Simulation summary

According to GGA-PBEsol, Pb2ZrTiO6 [Pmm2] (+1.5% biaxial strain in the (001) plane) has an a of 4.072 angstrom, a lattice parameter b of 8.060 angstrom, a lattice constant c of 4.181 angstrom, a density of 7.859 g/cc, an avg. NN distance r_NN of 2.045 angstrom and a d_min(Zr–first shell) of 1.974 angstrom.

According to r²SCAN, CdPb3Se4 [P4/mmm] (-4.5% uniaxial strain along [110]) has an a of 4.230 angstrom, a lattice constant c of 12.12 angstrom, a density of 8.050 g/cc, an avg. NN distance r_NN of 2.888 angstrom, a d_min(Cd–first shell) of 2.844 angstrom and a longest Cd–X distance (X = first-shell neighbor) of 3.067 angstrom.

At the r²SCAN level, C54 titanium digermanide [Fddd] (+1.5% uniaxial strain along [010]) shows an a of 5.041 angstrom, a lattice parameter b of 8.752 angstrom, a lattice constant c of 8.720 angstrom, a density of 6.668 g/cc, an avg. NN distance r_NN of 2.616 angstrom and a d_min(Ge–first shell) of 2.616 angstrom. In the lab, TiGe2 (Fddd) shows a = 8.618, b = 5.037, c = 8.796 Å (powder XRD, on the paper's own axes). In the lab, unstrained TiGe2 (TiSi2 type, Fddd) shows a density of 6.69 g/cm³ (X-ray).

At the GGA-PBEsol level, CuAgNiCo [Pmm2] (+0.5% uniaxial strain along [001]) shows an a of 2.566 angstrom, a lattice parameter b of 4.281 angstrom, a lattice constant c of 4.482 angstrom, a density of 9.748 g/cc, an avg. NN distance r_NN of 2.512 angstrom and a d_min(Cu–first shell) of 2.561 angstrom.